First-principles data

hexagonal Sc6WBi2 [P-62m, no. 189]; DFT (r2SCAN); shear modulus μ: 43.9 GPa; Young's modulus E: 109 GPa; Poisson's ratio ν: 0.24; crystallographic density Dx: 6.75 g/cm3; bulk modulus: 70.1 GPa; AU: 0.17
orthorhombic Rh2Sb [Pnma, no. 62]; DFT (r2SCAN); shear modulus μ: 54.6 GPa; Young's modulus E: 149 GPa; Poisson's ratio ν: 0.36; crystallographic density Dx: 11.3 g/cm3; bulk modulus: 177 GPa; AU: 0.35
cubic Hf3N4 [I-43d]; DFT (r2SCAN); shear modulus μ: 117 GPa; Young's modulus E: 298 GPa; Poisson's ratio ν: 0.27; crystallographic density Dx: 13 g/cm3; bulk modulus: 217 GPa; AU: 0.10 [observed: density = 13.06 g/cm³ (cubic (c-Hf3N4)), bulk modulus = 227 GPa (powder, compression measurements)]
tetragonal bismuth(V) fluoride [I4/m, no. 87]; r2SCAN+rVV10; shear modulus μ: 21.5 GPa; Young's modulus E: 52.4 GPa; Poisson's ratio ν: 0.22; crystallographic density Dx: 5.99 g/cm3; bulk modulus: 22.1 GPa; AU: 5.2 [observed: density = 5.55 g/cm³ (298 K)]
cubic TaIrSn [F-43m, no. 216]; DFT (r2SCAN); shear modulus μ: 83.8 GPa; Young's modulus E: 220 GPa; Poisson's ratio ν: 0.31; crystallographic density Dx: 13.8 g/cm3; bulk modulus: 198 GPa; AU: 0.04
tetragonal LaMgZn2In [I-4m2, no. 119]; DFT (r2SCAN); shear modulus μ: 42.0 GPa; Young's modulus E: 103 GPa; Poisson's ratio ν: 0.23; crystallographic density Dx: 6.04 g/cm3; bulk modulus: 63.0 GPa; AU: 0.20
triclinic C11H9N5S [P-1, no. 2]; r2SCAN+rVV10; shear modulus μ: 7.0 GPa; Young's modulus E: 18.2 GPa; Poisson's ratio ν: 0.30; crystallographic density Dx: 1.46 g/cm3; bulk modulus: 10.5 GPa; AU: 12
hexagonal LaRh4Cu [P-6m2, no. 187]; DFT (r2SCAN); shear modulus μ: 69.6 GPa; Young's modulus E: 184 GPa; Poisson's ratio ν: 0.32; crystallographic density Dx: 10 g/cm3; bulk modulus: 173 GPa; AU: 0.15
tetragonal La5SbTe4 [I4/mmm, no. 139]; r2SCAN+rVV10; shear modulus μ: 27.7 GPa; Young's modulus E: 72.1 GPa; Poisson's ratio ν: 0.30; crystallographic density Dx: 6.49 g/cm3; bulk modulus: 60.2 GPa; AU: 3.9
Ca3Mg2Al7 [R-3m]; DFT (r2SCAN); shear modulus μ: 40.3 GPa; Young's modulus E: 97.7 GPa; Poisson's ratio ν: 0.21; crystallographic density Dx: 2.32 g/cm3; bulk modulus: 56.2 GPa; AU: 0.02
orthorhombic Sr4PtCu3 [Pmm2, no. 25]; DFT (r2SCAN); shear modulus μ: 19.0 GPa; Young's modulus E: 48.0 GPa; Poisson's ratio ν: 0.27; crystallographic density Dx: 5.52 g/cm3; bulk modulus: 33.5 GPa; AU: 0.33
triclinic In(SeO3)(OH) [P-1, no. 2]; DFT (r2SCAN); shear modulus μ: 22.3 GPa; Young's modulus E: 56.8 GPa; Poisson's ratio ν: 0.27; crystallographic density Dx: 4.71 g/cm3; bulk modulus: 41.5 GPa; AU: 0.97
orthorhombic CaRhIr2B2 [Cmmm, no. 65]; DFT (r2SCAN); shear modulus μ: 130 GPa; Young's modulus E: 329 GPa; Poisson's ratio ν: 0.26; crystallographic density Dx: 11.5 g/cm3; bulk modulus: 231 GPa; AU: 0.09
orthorhombic MgInCrS4 [Imma, no. 74]; DFT (r2SCAN); shear modulus μ: 32.3 GPa; Young's modulus E: 85.1 GPa; Poisson's ratio ν: 0.32; crystallographic density Dx: 3.67 g/cm3; bulk modulus: 78.4 GPa; AU: 0.83
rhombohedral SrMn(SO4)2 [R-3, no. 148]; r2SCAN+U; shear modulus μ: 34.5 GPa; Young's modulus E: 87.8 GPa; Poisson's ratio ν: 0.27; crystallographic density Dx: 3.81 g/cm3; bulk modulus: 62.7 GPa; AU: 0.51
tetragonal HoMn2Ge2 [I4/mmm, no. 139]; DFT (r2SCAN); shear modulus μ: 50.4 GPa; Young's modulus E: 127 GPa; Poisson's ratio ν: 0.26; crystallographic density Dx: 7.81 g/cm3; bulk modulus: 86.7 GPa; AU: 0.00
monoclinic Hf2Ti2N3 [C2/m, no. 12]; DFT (r2SCAN); shear modulus μ: 138 GPa; Young's modulus E: 345 GPa; Poisson's ratio ν: 0.25; crystallographic density Dx: 9.78 g/cm3; bulk modulus: 231 GPa; AU: 0.31
rhombohedral La6CoIr2Pt [R3, no. 146]; DFT (r2SCAN); shear modulus μ: 17.0 GPa; Young's modulus E: 45.6 GPa; Poisson's ratio ν: 0.34; crystallographic density Dx: 8.25 g/cm3; bulk modulus: 48.6 GPa; AU: 0.17
rhombohedral Zr2BiP [R3m, no. 160]; DFT (r2SCAN); shear modulus μ: 67.1 GPa; Young's modulus E: 168 GPa; Poisson's ratio ν: 0.25; crystallographic density Dx: 7.96 g/cm3; bulk modulus: 112 GPa; AU: 0.54
monoclinic Tl3Sr2UTe6 [C2/m, no. 12]; r2SCAN+rVV10; shear modulus μ: 15.9 GPa; Young's modulus E: 40.3 GPa; Poisson's ratio ν: 0.27; crystallographic density Dx: 6.79 g/cm3; bulk modulus: 28.9 GPa; AU: 1.6
tetragonal Ba2TiSi2O8 [P4bm, no. 100]; DFT (r2SCAN); shear modulus μ: 40.8 GPa; Young's modulus E: 106 GPa; Poisson's ratio ν: 0.30; crystallographic density Dx: 4.41 g/cm3; bulk modulus: 82.7 GPa; AU: 1.2 [observed: shear modulus = 42.1 GPa (fresnoite, single crystal, 298 K, isotropic average), density = 4.43 g/cm³ (fresnoite), bulk modulus = 56.9 GPa (fresnoite, 298 K, adiabatic, constant electric field)]
Sr5Ge2 [C2/c]; DFT (r2SCAN); shear modulus μ: 14.1 GPa; Young's modulus E: 35.1 GPa; Poisson's ratio ν: 0.25; crystallographic density Dx: 3.64 g/cm3; bulk modulus: 23.2 GPa; AU: 0.59
monoclinic Ca3Zn4Ge2 [C2/m, no. 12]; DFT (r2SCAN); shear modulus μ: 38.7 GPa; Young's modulus E: 92.9 GPa; Poisson's ratio ν: 0.20; crystallographic density Dx: 4.56 g/cm3; bulk modulus: 45.6 GPa; AU: 1.4
Y5Rh6In [Immm]; DFT (r2SCAN); shear modulus μ: 41.4 GPa; Young's modulus E: 112 GPa; Poisson's ratio ν: 0.35; crystallographic density Dx: 8.46 g/cm3; bulk modulus: 123 GPa; AU: 0.02